DFT results

Ag<sub>2</sub>Te<sub>2</sub>S (space group C2/m) (-3% uniaxial strain along [010]) was studied in PET-OMat-S (machine-learned potential), where its mean atomic volume equals 27.7 Å³ per atom.
Within PBEsol, Ni<sub>4</sub>Au<sub>2</sub>CuAgPb<sub>8</sub> (space group C2/m) is found to have a mean atomic volume of 20.7 Å³ per atom.
Pb<sub>5</sub>HgSe<sub>6</sub> (space group C2/m) (+0.75% biaxial strain in the (001) plane) was studied in GFN1-xTB (tight binding), where its mean atomic volume equals 25.6 Å³ per atom.
ordered Rb₀.₂₅Li₀.₇₅GaH (space group #6) was studied in PBEsol, where its mean atomic volume equals 18.1 Å³ per atom.
Within SG4, Mg<sub>4</sub>NiPdGe<sub>2</sub> (space group P-6m2) is found to have a mean atomic volume of 16.9 Å³ per atom.
Within HSE06, α-niobium(IV) oxide (at 6 GPa) is found to have a mean atomic volume of 11.4 Å³ per atom. Measurements on NbO2 (I41/a) at ambient pressure find a volume of 11.71 Å³/atom (diffraction).
Within PBEsol, AgCuHgGeS<sub>4</sub> (space group I-4) (-2% uniaxial strain along [100]) is found to have a mean atomic volume of 20.8 Å³ per atom.
Within MACE-MPA-0 (machine-learned potential), delta-Al<sub>3</sub>Ni<sub>2</sub> is found to have a mean atomic volume of 13.9 Å³ per atom.
Sr<sub>2</sub>HfAsO<sub>6</sub> (space group P2<sub>1</sub>/c) was studied in PBEsol, where its mean atomic volume equals 12.8 Å³ per atom.
Within PET-MAD-S 1.6 (machine-learned potential), AuCuIn<sub>2</sub>Si<sub>4</sub> (space group P3m1) is found to have a mean atomic volume of 19.0 Å³ per atom.
LaTlTe<sub>2</sub> (space group R-3m) was studied in r2SCAN, where its mean atomic volume equals 38.3 Å³ per atom.
TaWRhNi<sub>5</sub> (space group Amm2) was studied in r2SCAN, where its mean atomic volume equals 12.3 Å³ per atom.
Within CHGNet 0.3.0 (machine-learned potential), Ti<sub>6</sub>Y<sub>2</sub>N (space group P-3m1) (at 3 GPa) is found to have a mean atomic volume of 17.6 Å³ per atom.
La<sub>6</sub>FeCoC<sub>8</sub> (space group P-1) was studied in PET-OMat-S (machine-learned potential), where its mean atomic volume equals 17.2 Å³ per atom.
Within rSCAN, RbLa<sub>2</sub>TlSe<sub>4</sub> (space group P-6m2) is found to have a mean atomic volume of 33.3 Å³ per atom.
InGa<sub>3</sub>Al<sub>2</sub>As<sub>2</sub>Sb<sub>4</sub> (space group P1) (P1 order with 50% unlike pairs) was studied in PBEsol, where its mean atomic volume equals 27.6 Å³ per atom.
titanium(III) oxide chloride (space group Pmmn) (-2.25% uniaxial strain along [010]) was studied in rev-vdW-DF2, where its mean atomic volume equals 16.0 Å³ per atom. Experiment gives unstrained TiOCl (Pmmn) a volume of 17.06 Å³/atom (diffraction).
Within r2SCAN, CaZnPH (space group P6<sub>3</sub>mc) is found to have a mean atomic volume of 16.6 Å³ per atom.
Within HSE06, sodium carbodiimide (space group C2/m) is found to have a mean atomic volume of 13.1 Å³ per atom.
K2AgAuCl5F (space group Fmm2) was studied in PBEsol+D3, where its mean atomic volume equals 24.8 Å³ per atom.
Within SCAN, RuAl<sub>2</sub> (space group I4/mmm) (+2% uniaxial strain along [110]) is found to have a mean atomic volume of 13.7 Å³ per atom.
Within GFN1-xTB (tight binding), NbTiMoS<sub>6</sub> (space group P3m1) (+2% biaxial strain in the (0001) plane) (remark: doubtful: it relaxed to a cell whose proportions differ from the given one's by over 8%) is found to have a mean atomic volume of 17.2 Å³ per atom.
Sr<sub>5</sub>CaHg<sub>4</sub> (space group P4/mmm) was studied in r2SCAN, where its mean atomic volume equals 34.7 Å³ per atom.
Within PET-OMat-S (machine-learned potential), SrFeAlSe<sub>4</sub> (space group P4/nbm) is found to have a mean atomic volume of 27.5 Å³ per atom.
VWMoPd (space group I4mm) was studied in PBEsol, where its mean atomic volume equals 14.7 Å³ per atom.
AuCu3Sn4 (space group P-3m1) (+1% uniaxial strain along [11-20]) was studied in r2SCAN, where its mean atomic volume equals 19.7 Å³ per atom.
Within r2SCAN, Nb<sub>2</sub>Ir<sub>3</sub> (space group I4/mmm) is found to have a mean atomic volume of 16.1 Å³ per atom.
CsPCl6 (space group F-43m) was studied in PET-OMat-S (machine-learned potential), where its mean atomic volume equals 36.0 Å³ per atom.
Ca6MoWO12 (space group R-3) (+3% uniaxial strain along [11-20]) was studied in PBEsol, where its mean atomic volume equals 13.9 Å³ per atom.
C<sub>30</sub>H<sub>12</sub>O<sub>4</sub> (space group P-1) (at 2 GPa) was studied in r2SCAN+D3(BJ), where its mean atomic volume equals 8.6 Å³ per atom. Measurements on C30H12O4 (P-1) at ambient pressure find a volume of 9.64 Å³/atom (100 K, diffraction).
In<sub>5</sub>Ga<sub>3</sub>Bi<sub>8</sub> (space group C2/m) was studied in HSE06, where its mean atomic volume equals 28.8 Å³ per atom.
carbon bisulfide (space group Pbcn) was studied in r2SCAN+D3(BJ), where its mean atomic volume equals 26.4 Å³ per atom.